Au9HgSn2 (C2), (100) surface, 13.2 Å film by DFT-r2SCAN -> density of states within about 0.2 eV of the Fermi level 0.281 states/eV per atom
ordered Sc1.5Al1.5BN4 (Pm, no. 6) by WC (remark: doubtful: it includes the strain energy of another functional's geometry) -> formation energy -1.21 eV/atom
Sr-Ca compound SrCa5 (C2/m, no. 12), (100) facet, 6.5 Å film by PET-OMat-S (machine-learned potential) -> surface energy 0.35 J/m2
Cd3SSe2 (I-4m2), (100) surface, 4.3 Å film by PET-OMAD-S (machine-learned potential) -> surface energy 0.31 J/m2
ordered Na0.5Li0.5GaTe2 (I-4, no. 82) by DFT-PBEsol -> formation energy -0.54 eV/atom
ordered Al0.75Ga0.25N (Pm-3m, no. 221) by HSE06@PBE -> calculated widest gap near the Fermi level 3.132 eV, calculated gap between filled and empty levels 3.132 eV [experiment: Al0.75Ga0.25N (alloy, wurtzite, P63mc): band gap = 5.25 eV (film, 300 K, deep-UV photoluminescence)]
In2NP (P3m1, no. 156) by DFT-PBEsol -> formation energy 0.06 eV/atom
Li-Cd-Pd compound Li2CdPd (Fm-3m, no. 225), Sb at the Pd position, 1 in 8 by DFT-PBEsol -> substitution energy -0.19 eV
YAl2Si2 (P-3m1), (11-20) surface, 8.4 Å film by r²SCAN+SOC -> work function 4.02 eV
ordered In0.25Al0.5Ga0.25As0.75Sb0.25(010) (Cm, no. 8), 4.2 Å film by PBE0@PBE -> calculated smallest direct gap 3.067 eV
perovskite calcium stannate(001), 5.6 Å film by DFT-PBE -> mean distance to the nearest neighbour 2.079 Å, distance between the film's outermost nuclei 4.615 Å, shortest distance between two atoms 1.974 Å
VOCl (vanadium(III) oxychloride) (Pmmn, no. 59), two-dimensional structure, 1 layer by r²SCAN+D3(BJ) -> magnetic moment 0.67 μB/atom
AlScGaN3 (I4mm) by PET-MAD-S 1.6 (machine-learned potential) -> volume 9.7 Å³/atom
half-Heusler LuPtBi (F-43m), (110) surface, 6.9 Å film by DFT (LDA) -> mean distance to the nearest neighbour 2.761 Å, distance between the film's outermost nuclei 5.069 Å, shortest distance between two atoms 2.660 Å
ordered Mg0.5Zn0.5O (P3m1, no. 156), In at the Mg position, under -1.5% of biaxial strain in the (0001) plane, 1 in 9 by DFT-PBE -> calculated widest gap near the Fermi level 1.391 eV, calculated gap between filled and empty levels 0.000 eV [experiment: Mg0.5Zn0.5O (alloy): band gap = 4.5 eV (film, metastable solid solution)]
zinc-blende Si0.5Ge0.5(110), 9.9 Å film, hydrogen-capped by DFT (LDA) -> electron affinity 3.64 eV
Cu-Al compound CuAl4 (Immm, no. 71), neutral Al monovacancy (next to 11 Al and 1 Cu), 35-atom cell by DFT-PBEsol -> mean outward shift of the defect site's first shell of neighbours -0.060 Å, largest shift of a host atom 0.123 Å
barium chromium arsenide BaCr2As2 (I4/mmm, no. 139) by SevenNet-l3i5 (machine-learned potential) (remark: not the ground state) -> volume 22.3 Å³/atom
MnTe (manganese telluride) (P-3m1, no. 164), neutral Te interstitial, 36-atom cell, Mn-rich by DFT-PBEsol -> formation energy 3.09 eV
BAs (boron arsenide) (P3m1, no. 156), two-dimensional structure, 4 layers by HSE06@PBE (remark: doubtful) -> electron affinity 4.12 eV
GeSi2N4 (Imma, no. 74), S at the N position (next to 1 Ge and 3 Si), 1 in 16 by SevenNet-l3i5 (machine-learned potential) -> substitution energy 3.05 eV
ordered W0.5Mo0.5O2 (P-6m2, no. 187) by PBE+D3(BJ) (remark: doubtful) -> mean electronic relative permittivity 9.318
ZrNb5CN5 (P3m1, no. 156), O at the N position (site 5 of 5), 5% O by DFT-PBEsol -> lattice constant a 3.001 Å, lattice constant c 16.52 Å, mean distance from the doped site to its 6 nearest neighbours 2.268 Å, change in volume per atom 0.045 %
Sn3PbSe2S2 (P4/mmm, no. 123) by DFT (LDA) (remark: doubtful: the cell and its end members may not have kept one structure) -> energy of mixing from Sn3PbSe4 and Sn3PbS4 in the Pm-3m structure 16.93 meV/atom
TiO2 (P42/nmc) by DFT-r2SCAN -> calculated band gap 2.82 eV [experiment: TiO2 (phase not stated): band gap = 3.05 eV (above 800 K)]
sodium magnesium arsenide NaMgAs (P4/nmm, no. 129), (001) facet, 14.2 Å film by PET-OMAD-S (machine-learned potential) -> surface energy 0.26 J/m2
sodium barium phosphide NaBaP (P-62m, no. 189), (10-10) facet, 13.6 Å film by DFT-PBEsol -> ionization potential 2.42 eV
PtPdGeSi(100) (Pmn2_1, no. 31), 7.2 Å film by MACE-MPA-0 (machine-learned potential) -> surface energy 1.21 J/m2
hafnium vanadium oxide HfVO4 (P2_1, no. 4), (100) facet, 14.4 Å film by DFT-PBEsol -> surface energy 1.23 J/m2
Na2CuInP2, (001) film, about 7 Å thick, with Hg for the outermost Na by r²SCAN+D3(BJ) -> work function 5.09 eV
ordered Sn0.5Ge0.5S(010) (Cm, no. 8), 5.9 Å film by DFT-PBE -> ionization potential 4.67 eV
W3Mo2 (Fmmm), Nb substituting for W (next to 2 Mo and 6 W), 16.7% Nb by DFT (LDA) -> density of states within about 0.4 eV of the Fermi level 0.531 states/eV per atom